Computed values

## FeMn$_{3}$Ni$_{3}$ (R3m, #160)
PET-OMat-S (machine-learned potential) results
cell volume per atom: 11 A^3/atom

## In$_{3}$B$_{2}$SbAs$_{4}$ (Imm2, #44), -3.6% uniaxial strain parallel to [100]
PBEsol results
cell volume per atom: 22 A^3/atom

## Te2SeSO8 (No. 8), +0.5% axial strain in the [010] direction
PBEsol results
cell volume per atom: 15 A^3/atom

## BiNiO$_{3}$ (R3c, #161), +1% uniaxial strain parallel to [0001]
PBEsol results
cell volume per atom: 11 A^3/atom

## Sr$_{3}$TiGeO$_{7}$ (I4mm, #107)
HSE06 results
cell volume per atom: 12 A^3/atom

## C$_{6}$H$_{3}$F$_{3}$ (C2/c, #15), under 2 GPa pressure
HSE06+D3 results
cell volume per atom: 10 A^3/atom
experimental value: C6H3F3 (C2/c) at ambient pressure: volume = 11.65 Å³/atom (233 K, diffraction)

## TiCo$_{2}$NiAl$_{2}$ (Amm2, #38)
PBEsol results
cell volume per atom: 12 A^3/atom

## Ge8Cd2SeS5Te4 (Cm)
r2SCAN results
cell volume per atom: 24 A^3/atom

## TiTa$_{2}$VC$_{3}$ (R3m, #160)
PBEsol results
cell volume per atom: 11 A^3/atom

## Ru4Cu (Immm), +1.2% biaxial strain in the (001) plane
r2SCAN results
cell volume per atom: 13 A^3/atom

## monoclinic Cu2SiS3 (Cc)
HSE06 results
cell volume per atom: 18 A^3/atom

## Sr$_{2}$FeIr$_{4}$Ge$_{3}$ (P$\bar{4}$m2, #115), +0.75% uniaxial strain parallel to [110]
r2SCAN results
cell volume per atom: 19 A^3/atom

## Fe2Co3Ni2 (R3m)
PBEsol results
cell volume per atom: 11 A^3/atom

## MgMnTeO$_{6}$ (P312, #149), under 2 GPa pressure
PBEsol results
remark: not the ground state
cell volume per atom: 11 A^3/atom

## HfW2AlC2 (P63/mmc)
PBEsol results
cell volume per atom: 13 A^3/atom

## YWAs3 (P21/m), -1% biaxial strain in the (001) plane
PBEsol results
cell volume per atom: 29 A^3/atom

## Nb$_{2}$TiO$_{6}$ (C2/c, #15)
r2SCAN results
cell volume per atom: 11 A^3/atom

## SrAu$_{2}$GeS$_{2}$Se$_{2}$ (P2$_{1}$2$_{1}$2, #18), P21212 atomic arrangement with 54% mixed pairs
PBEsol results
cell volume per atom: 25 A^3/atom

## SrPdFeAs$_{2}$ (F222, #22), +2.4% uniaxial strain parallel to [001]
PBEsol results
cell volume per atom: 19 A^3/atom

## perfluoronaphthalene (C$_{10}$F$_{8}$), under 1.5 GPa pressure
r2SCAN+D3(BJ) results
cell volume per atom: 11 A^3/atom
experimental value: C10F8 (P21/c) at ambient pressure: volume = 11.76 Å³/atom (100 K, diffraction)

## Ba$_{2}$Bi$_{2}$O$_{5}$ (Ima2, #46), -4.5% isotropic strain within the (001) plane
HSE06 results
cell volume per atom: 19 A^3/atom

## FeCo$_{3}$Ge (Cmcm, #63), under 4 GPa pressure
SevenNet-l3i5 (machine-learned potential) results
cell volume per atom: 11 A^3/atom

## RuCu$_{3}$Ni$_{5}$ (I$\bar{4}$m2, #119)
r2SCAN results
cell volume per atom: 14 A^3/atom

## ordered KSbS$_{0.5}$Se$_{1.5}$ (P1, #1), under 8 GPa pressure
PBEsol results
cell volume per atom: 23 A^3/atom